According to PBE, In₂PAs (P3m1) has a volume of 28.0 Å³ per atom. At the SCC-DFTB (tight binding) level, hcp Ag (P6₃/mmc) (initially HCP) shows a volume of 19.3 Å³ per atom. Experimentally, it has a volume of 17.81 Å³/atom (diffraction). At the vdW-DF-cx level, NaSe₂NbO₇ (Cmcm) shows a volume of 13.8 Å³ per atom. According to PBEsol, LiAgCl2 (R-3m) (-2% uniaxial strain along [0001]) has a volume of 18.4 Å³ per atom. At the PBE+U level, MnLiRb₃O₄ (C2/c) shows a volume of 18.9 Å³ per atom. At the MACE-MPA-0 (machine-learned potential) level, ZrGe₂ (Cmcm) (uniaxial strain ε = +2.4% along [100]) shows a volume of 18.4 Å³ per atom. Experimentally, unstrained ZrGe2 (Cmcm) has a volume of 17.78 Å³/atom (diffraction). According to PET-MAD-S 1.6 (machine-learned potential), Sc8AlInN10 (P2/m) (+1.5% biaxial strain in the (001) plane) has a volume of 11.4 Å³ per atom. At the LDA level, SnGeTe₂ (R3̄m) (+0.8% (0001) biaxial strain) shows a volume of 28.2 Å³ per atom. According to PBE, ZnSnO3 (R3c) (-1.2% biaxial strain in the (0001) plane) has a volume of 11.6 Å³ per atom. At the PET-OMat-S (machine-learned potential) level, Al₃CuCo₂W₂ (Pmmm) (+0.75% (100) biaxial strain) (remark: doubtful: it relaxed to a cell whose proportions differ from the given one's by over 8%) shows a volume of 13.5 Å³ per atom. At the PBEsol level, NiCoPAs (Pmm2) (at 16 GPa) shows a volume of 11.8 Å³ per atom. At the r2SCAN+D3(BJ) level, As₄SeO (Pc) (at 1 GPa) shows a volume of 19.7 Å³ per atom. According to rev-vdW-DF2, 1T-MoS₂ (P3̄m1) has a volume of 17.6 Å³ per atom. As measured, MoS2 (R3m) has a volume of 17.73 Å³/atom (diffraction). According to r2SCAN, TiTa2W3 (P2/m) (-1.2% biaxial strain in the (100) plane) has a volume of 16.4 Å³ per atom. At the PBE level, Ga₂GeSiO₇ (Cm) shows a volume of 11.5 Å³ per atom. According to PET-OMat-S (machine-learned potential), Pb3Si5 (Pmm2) (+1% biaxial strain in the (001) plane) has a volume of 27.7 Å³ per atom.